Simulation summary

Within PBE+D3(BJ), the (11-20) face of sodium lanthanum oxide (NaLaO₂) (space group R-3m) (5.4 Å thick film) is found to have an E_vac − E_CBM of 1.59 eV.

A sheet of CoTe2 (space group P-3m1) (1 layer) was studied in PET-OMat-S (machine-learned potential) (remark: doubtful: it includes the strain energy of another functional's geometry), where its formation enthalpy equals -0.16 eV atom⁻¹.

Within PBE, O substituting for N (site 3 of 4) in Ti4VCN4 (space group R3m) (25% O) is found to have a D(E) averaged from about 0.4 eV below to about 0.4 eV above EF of 0.513 states/eV per atom, a spin polarization ratio near the Fermi energy of 18.82 % and a net spin magnetic moment per cell of 1.458 μB.

Within revTPSS, alpha-quartz BeF2 (space group P3121) (remark: doubtful: it includes the strain energy of another functional's geometry) is found to have a formation enthalpy of -3.20 eV atom⁻¹. Measurements on it find a formation enthalpy of -1027 kJ/mol, or -3.547 eV/atom (298 K, Kubaschewski thermochemical tables).

the intermetallic SrCa(101) surface (space group P4/mmm) (13.4 Å thick film) was studied in PBEsol (remark: doubtful: it includes the strain energy of another functional's geometry), where its surface formation energy equals 0.44 J/m2.

Within LDA, the neutral oxygen vacancy (V_O) (next to 1 Ti) in lead zirconium titanium oxide (Pb₂ZrTiO₆) (space group P4mm) (30 atoms per supercell, pure elements as reference) (remark: doubtful: it includes the strain energy of another functional's geometry) is found to have a formation energy E_f of 5.38 eV.

Within PBEsol, intermetallic FePdSn₂Pb₂ (space group C2) is found to have an average distance from Pb to its 15 nearest neighbors of 3.299 Å and an average distance from Sn to its 15 nearest neighbors of 3.292 Å.

Within PBE, a phosphorus dopant on a carbon site (P_C) in Al₂Zr₄CN (space group P-3m1) (sublattice concentration 1/4) is found to have a D(E) averaged from about 0.4 eV below to about 0.4 eV above EF of 0.390 states/eV per atom.

the intermetallic LuThAl₆(11-20) surface (space group P-6m2) (6.3 Å thick film) was studied in r2SCAN, where its D(E) averaged from about 0.2 eV below to about 0.2 eV above EF equals 0.722 states/eV per atom.

Within PBE, the (10-10) face of vanadium nitride (VN) (space group P6₃/mmc) (7.1 Å thick film) is found to have a calculated band gap of 0.00 eV. When bulk VN (NaCl type, Fm-3m) is measured, the band gap is 0 eV (a metal, no gap).

Within PET-OMat-S (machine-learned potential), 6R-CaSi₂ is found to have an average volume per atom of 22.0 Å3/atom. In the lab, CaSi2 (P-3m1) shows a volume of 22.25 Å³/atom (diffraction).

PbZrSe2S (space group Cm) was studied in SevenNet-l3i5 (machine-learned potential) (remark: doubtful: it includes the strain energy of another functional's geometry), where its mixing energy relative to PbZrS₃ and PbZrSe₃ in the R3m structure equals -8.752 meV/atom.

Within PBEsol, neutral tellurium on the chromium site (Te_Cr) in a sheet of GeCrTe₃ (supercell of 30 atoms) is found to have a work function Φ of 4.48 eV.

Within PBEsol, intermetallic InGaBi₂ (space group P3m1) is found to have a lowest ω_opt(Γ) (< 0 if imaginary) of 19.97 cm^-1.

Within PBE, a neutral Li-on-Sb antisite in LiPd2Sb (space group Fm-3m) (32-atom cell) is found to have a D(E) averaged from about 0.4 eV below to about 0.4 eV above EF of 0.417 states/eV per atom.

A neutral Te vacancy (next to 3 Mg and 1 Zn) in MgZnTe2 (space group P3m1) (36-atom cell, from the pure elements) was studied in revTPSS (remark: doubtful: it includes the strain energy of another functional's geometry), where its formation energy E_f equals 2.92 eV.

the A-type Y₂O₃(11-20) surface (space group P-3m1) (5.5 Å thick film) was studied in SevenNet-0 (machine-learned potential), where its surface formation energy equals 1.44 J/m2. Experiment gives Y2O3 (cubic, Ia-3) a mean surface energy of 1.66 J/m² (surface enthalpy).

The (11-20) face of gallium aluminum nitride (GaAlN₂) (space group P3m1) (7.9 Å thick film) was studied in HSE06@PBE, where its calculated band gap equals 3.29 eV.

The (010) surface of BaSeO3 (space group P21/m) (5.6 Å film) was studied in HSE06@PBE, where its calculated minimum direct band gap equals 5.822 eV.

Ag was studied in r2SCAN, where its bulk modulus B equals 104 GPa. As measured, Ag (Fm-3m) has a bulk modulus of 100 GPa (fcc, commercial purity).

the Pb₂TeS(11-20) surface (space group R-3m) (10.9 Å thick film) was studied in optB88-vdW (remark: doubtful: it includes the strain energy of another functional's geometry), where its surface formation energy equals 0.53 J/m2.

The (010) surface of Al4P2AsSb (space group Cm) (4.1 Å film) was studied in PBE+D4, where its VBM depth below vacuum equals 5.84 eV.

cadmium zinc aluminum oxide (CdZnAl₄O₈) (space group F-43m) was studied in LDA, where its average volume per atom equals 9.8 Å3/atom.

Within PBEsol, the (11-20) surface of NiCu (space group P-6m2) (6.2 Å film) (remark: doubtful) is found to have a spin polarization ratio near the Fermi energy of -56.58 % and a maximum atom-resolved spin moment of 0.542 μB.